Computed values

r2SCAN run on MgPtAgIn (space group F-43m) (remark: without LO-TO splitting) finished: highest Γ-point phonon frequency = 233 cm-1
LDA run on SnSc4C2Sb (space group P-6m2, hexagonal) finished: E_form = -0.81 eV per atom
DD-PBE0+SOC run on BiIrSe (space group P213, cubic) finished: calculated bandgap energy = 0.61 eV
AM05 run on IrSc2 (space group I4/mmm, tetragonal) finished: E_form = -0.62 eV per atom
HSE06 run on FePdRhGe (space group F-43m) (remark: doubtful: the run may have ended in a false, metastable or unconverged electronic or spin state) finished: total magnetic moment per atom = 0.96 μB per atom
r2SCAN-L run on AuSc2Ag (space group Fm-3m, cubic) finished: electronic density of states near the Fermi level (within about 0.2 eV) = 0.765 states/eV per atom, mean carrier speed at the Fermi energy = 4.213 10⁵ m/s
HISS run on ordered CdS0.4Se0.6 (space group R-3m, rhombohedral) finished: calculated minimum direct band gap = 1.204 eV
PET-OMat-S (machine-learned potential) run on In3Nb2HfTi6 (space group Cmmm, orthorhombic), -2.4% biaxial strain parallel to (001) finished: lowest ω_opt(Γ) (< 0 if imaginary) = 62.25 cm-1
r2SCAN+D3(BJ)-ATM run on MoV2TaP4 (space group Pmm2, orthorhombic) finished: E_form = -0.89 eV per atom
PBEsol run on WMoRu2 (space group Pmmm) finished: bulk modulus K = 318 GPa
r2SCAN run on B2CS (space group I-42d, tetragonal) (remark: without LO-TO splitting) finished: highest Γ-point phonon frequency = 1014 cm-1
PBEsol run on ordered Zr0.25Ti0.75Au (space group P4mm, tetragonal) finished: atomic volume = 17.2 A^3/atom
HSE06+D3(BJ) run on beta-divanadium pentoxide (space group P21/m, monoclinic), +2.4% biaxial strain parallel to (001) finished: lowest ω_opt(Γ) (< 0 if imaginary) = 93.22 cm-1
PBEsol run on InZnRu6V4 (space group I4/mmm, tetragonal) finished: atomic volume = 13.7 A^3/atom
r2SCAN run on cristobalite silicon(IV) oxide (space group P41212, tetragonal) finished: calculated minimum direct band gap = 6.344 eV [lab value: SiO2 (P42/mnm): optical gap = 8.75 eV (single crystal, 290 K, optical absorption threshold)]
PBEsol run on Zn2PbCs2O4 (space group C2/m, monoclinic) finished: ρ_calc = 6.694 g cm⁻³, ⟨dNN⟩ = 2.257 Å, lattice constant a = 14.13 Å, lattice constant b = 3.582 Å, unit cell dimension c = 6.921 Å, β (conventional cell) = 108.9 degrees
r2SCAN run on HfPtGa2 (space group Cmcm) finished: ρ_calc = 12.86 g cm⁻³, ⟨dNN⟩ = 2.587 Å, lattice constant a = 4.212 Å, lattice constant b = 9.797 Å, unit cell dimension c = 6.419 Å, average distance between Hf and its 17 nearest neighbours = 3.138 Å
r2SCAN run on SrGeNb2O8 (space group C2/m, monoclinic) finished: ε(0) = 9.8
r2SCAN run on Pt3AlTa (space group Cmcm, orthorhombic), in the unit cell of TaAlRu3 (remark: without LO-TO splitting) finished: highest Γ-point phonon frequency = 344 cm-1
r2SCAN run on GaZnBa (space group P4/nmm, tetragonal) finished: E_form = -0.38 eV per atom
HSE06 run on ZnAgIn2Ba (space group I4mm, tetragonal) finished: atomic volume = 26.5 A^3/atom
vdW-DF2 run on WSrS4 (space group I41/a, tetragonal) finished: effective mass of electrons = 0.86 m_0
HSE06 run on Rh2O3(II)-type gallium sesquioxide finished: calculated minimum direct band gap = 4.380 eV [lab value: Ga2O3 (β, C2/m): smallest direct gap = 4.9 eV (ARPES)]
LDA run on boron nitride (space group P-6m2, hexagonal), uniaxial strain ε = -4.5% along [1-100] finished: calculated minimum direct band gap = 4.343 eV [lab value: BN (hexagonal (h-BN), P63/mmc): smallest direct gap = 6.4 eV (film, 300 K, photocurrent spectroscopy)]